Calculations on triclinic Se7TaTeV (P1) with PET-OMat-S (machine-learned potential) yield a mean atomic volume of 23.0 Å³/atom.
With PBEsol, we obtain for orthorhombic O3TlV (Pbcm) a mean atomic volume of 16.3 Å³/atom.
With r2SCAN, we obtain for hexagonal AlCTaTi (P6_3mc) a mean atomic volume of 14.0 Å³/atom.
Calculations on tetragonal ordered Sn0.5Ge0.5O2 (I4_1md) with PBE yield a mean atomic volume of 11.2 Å³/atom.
With EAM (force field), we obtain for trigonal CoFeNi (P3m1) a mean atomic volume of 11.2 Å³/atom.
Calculations on hexagonal MnNiTe4Zr12 (P-62m) with r2SCAN yield a mean atomic volume of 21.2 Å³/atom.
Calculations on monoclinic Al6PSb5 (Cm) with MACE-MPA-0+D3(BJ) (machine-learned potential) yield a mean atomic volume of 27.1 Å³/atom.
With PBE, we obtain for B31 MnP a mean atomic volume of 12.1 Å³/atom. Measurements on MnP (Pnma) find a volume of 12.34 Å³/atom (diffraction).
Calculations on orthorhombic C2Hf2N3Zr3 (Immm) with PET-OMAD-S (machine-learned potential) yield a mean atomic volume of 12.0 Å³/atom.
Calculations on beta-Sn with LDA yield a mean atomic volume of 26.0 Å³/atom. Measurements on Sn (I41/amd) find a volume of 27.05 Å³/atom (diffraction).
With PBE, we obtain for 2H-AlN a mean atomic volume of 10.7 Å³/atom. Measurements on it find a volume of 10.43 Å³/atom (diffraction).
Calculations on tetragonal CaO3Ti perovskite with r2SCAN yield a mean atomic volume of 11.2 Å³/atom. When it is measured, the volume is 11.76 Å³/atom (298 K, diffraction).